Computed values

The (110) surface of N₅Sc₄Y [I4/mmm, no. 139] (9.1 Å slab) was studied in DFT (PBEsol), where its mean distance to the nearest neighbour equals 2.185 Å, its distance between the film's outermost nuclei equals 7.176 Å and its shortest distance between two atoms equals 2.148 Å.
Within TPSS, a neutral Si antisite on the Cr site (Si_Cr) in A15 Cr₃Si (in the silicon-rich limit, using a cell of 32 atoms) (remark: doubtful: it includes the strain energy of another functional's geometry) is found to have a formation energy of 0.33 eV.
zinc blende InP was studied in rSCAN, where its calculated band gap equals 1.20 eV. Experimentally, it has a band gap of 1.42 eV (zincblende, direct).
Within DFT (PBE), the (112̄0) surface of CNVW [R3m, no. 160] (7.6 Å slab) is found to have a density of states within about 0.2 eV of the Fermi level of 0.616 states/eV per atom.
The (001) surface of bcc Fe [Im3̄m, no. 229] (7.0 Å slab) was studied in DFT (PBEsol), where its density of states within about 0.2 eV of the Fermi level equals 1.251 states/eV per atom, its spin polarisation near the Fermi level equals -21.76 % and its largest spin moment on one atom equals 2.873 μB.
Within optB88-vdW, a P dopant on a Se site (P_Se) (next to 3 W) in NbSe₄W [P6̄m2, no. 187] (6.25% P-doped) is found to have a density of states within about 0.4 eV of the Fermi level of 0.504 states/eV per atom.
CN₂Nb₃ [Amm2, no. 38] was studied in DFT (PBE), where its formation energy equals -0.88 eV/atom.
Within DFT (PBEsol), the (100) surface of Mn₂Sb [P4/nmm, no. 129] (3.9 Å slab) (remark: not the ground state) is found to have a magnetic moment of 2.23 μB/atom.
Within SCAN, BrCaCl₅Rb₂Sn [Amm2, no. 38] is found to have a calculated band gap of 2.82 eV.
zinc blende CTi [F4̄3m, no. 216] was studied in PET-OMAD-S (machine-learned potential), where its formation energy equals -0.12 eV/atom. In experiments on CTi (NaCl type, Fm-3m), the formation enthalpy is -185 kJ/mol, or -0.959 eV/atom (298 K).
Within DFT (PBE), CoNiSi4 [P4/mmm] is found to have a volume of 13.1 Å³/atom.
Ti6VW3Si6 [P312] was studied in DFT (PBE) (remark: doubtful: the average over energy may be far from the value at the Fermi level itself, and can even change the other way), where its density of states within about 0.4 eV of the Fermi level equals 0.705 states/eV per atom.
Within DFT (PBE), ilmenite-type MgO₃Sn is found to have a formation energy of -1.94 eV/atom.
Within DFT (PBE), AlGaN₃Sc [P3m1, no. 156] is found to have a lattice constant a of 3.051 Å and a lattice constant c of 7.392 Å.
Within DFT (PBE), the (010) surface of ordered Mg₀.₅Cd₀.₂₅Zn₀.₂₅O [Amm2, no. 38] (12.0 Å slab) is found to have an ionization potential of 5.46 eV.
Within MACE-MPA-0 (machine-learned potential), Ti2NbCN2 [Imm2] is found to have a bulk modulus of 275 GPa.
Cu3Sn [Pmmn] was studied in DFT (PBE), where its density of states within about 0.2 eV of the Fermi level equals 0.283 states/eV per atom.
Within PET-MAD-S 1.6 (machine-learned potential), SnCN₂H₅I₃ [Amm2, no. 38] is found to have a volume of 21.4 Å³/atom. Measurements on it find a volume of 21.13 Å³/atom (340 K, diffraction).
Within r2SCAN meta-GGA, an O dopant on a N site (O_N) (next to 3 Hf and 3 Ti) in ordered Hf₀.₂₅Ti₀.₇₅N [R3̄m, no. 166] (1-in-16 replacement) is found to have a substitution energy of -1.36 eV.
A neutral H interstitial defect (Hᵢ) in ordered Mg₀.₂₅Zn₀.₇₅O [P3m1, no. 156] (pure-element reservoirs, 32-atom supercell) was studied in DFT (PBEsol), where its formation energy equals 1.20 eV.
Within SevenNet-0 (machine-learned potential), the (10-10) surface of 6H-ZnS [P63mc] (7.7 Å film) is found to have a surface energy of 0.76 J/m2.
Within DFT (PBEsol), the (112̄0) surface of ordered In₀.₅Ga₀.₅As₀.₅Sb₀.₅ [P3m1, no. 156] (6.4 Å slab) is found to have an ionization potential of 4.85 eV.
A 2D form of Pt₂S₂Se₄Sn [C2, no. 5] (1 ML) was studied in r2SCAN meta-GGA, where its electron affinity equals 4.34 eV.
The (010) surface of Al₃CoCuNi [Amm2, no. 38] (8.2 Å slab) was studied in DFT (PBEsol), where its calculated band gap equals 0.00 eV.